Calculated properties

ordered CdSe₀.₅Te₀.₅ (space group R3m, no. 160) by DFT-PBE => calculated direct gap Eg,dir 0.239 eV
Fe3Ge (space group Pm-3m) by MACE-MPA-0 (machine-learned potential) => cell volume per atom 12.2 Å^3/atom [experiment: Fe3Ge (P63/mmc): volume = 12.21 Å³/atom (diffraction)]
BiGeInTe₄ (space group R3m, no. 160) by rev-vdW-DF2 => unit-cell parameter a 4.296 Å, unit-cell edge length c 41.22 Å, ρ 6.856 g/cm³, average distance from each atom to its closest neighbor 2.973 Å, mean spacing of neighbouring layers 13.74 Å
face-centered cubic nickel, (001) surface, 6.9-Å-thick slab by DFT-PBEsol => vacuum work function 5.02 eV [experiment: work function = 5.22 eV ((001) face)]
CMoNNb (space group P3m1, no. 156), (11-20) surface, 7.3-Å-thick slab by DFT-r2SCAN => vacuum work function 3.67 eV
B1 lutetium monosulfide by PBEsol+D3(BJ) => density of states within about 0.4 eV of the Fermi energy 0.397 states/eV per atom
defect chalcopyrite cadmium thiogallate by DFT-PBEsol => unit-cell parameter a 5.517 Å, unit-cell edge length c 10.18 Å, ρ 4.073 g/cm³, average distance from each atom to its closest neighbor 2.319 Å, average distance between Ga and its 4 nearest neighbours 2.285 Å [experiment: a = 5.577, c = 10.08 Å (thiogallate), density = 4.03 g/cm³ (defect chalcopyrite)]
ordered ThAs₀.₂₅P₀.₇₅ (space group Im-3m, no. 229) by DFT-PBEsol => B0 113 GPa
PbSnSSe (space group R3m), (11-20) surface, 4.3 Å film by DFT (LDA) => calculated direct gap Eg,dir 1.367 eV
hexagonal lithium iodate, neutral Li vacancy, 30-atom cell, μi = μi(pure element) by DFT-PBE => E_form 4.87 eV
hcp iridium (space group P6₃/mmc, no. 194), neutral interstitial Ir, supercell size: 36 atoms by DFT-PBEsol => greatest distance moved by any host atom 1.103 Å
B2 RhSc, neutral Rh vacancy, supercell size: 32 atoms by r2SCAN+D3(BJ)-ATM => highest spin magnetic moment among all atomic sites 0.057 μB
Cd₂Mn₃Te₅ (space group R3m, no. 160), (11-20) surface, 4.5-Å-thick slab by DFT-PBEsol (remark: not the ground state) => total magnetic moment per atom 1.50 Bohr magnetons per atom
t-lanthanum niobate, (001) surface, 14.7-Å-thick slab by DFT (LDA) => E_vac − E_CBM 3.41 eV
Ti3Al5 (space group Pmmm), Sn substituting for Al (site 1 of 4), 1 in 20 by DFT-PBEsol => density of states within about 0.4 eV of the Fermi energy 0.590 states/eV per atom
ordered Hf₀.₅Zr₀.₅O₂ (space group Pmmn, no. 59) by DFT-PBEsol => unit-cell parameter a 3.576 Å, unit-cell parameter b 3.576 Å, unit-cell edge length c 10.34 Å, ρ 8.381 g/cm³, average distance from each atom to its closest neighbor 2.067 Å, minimum interatomic distance 2.064 Å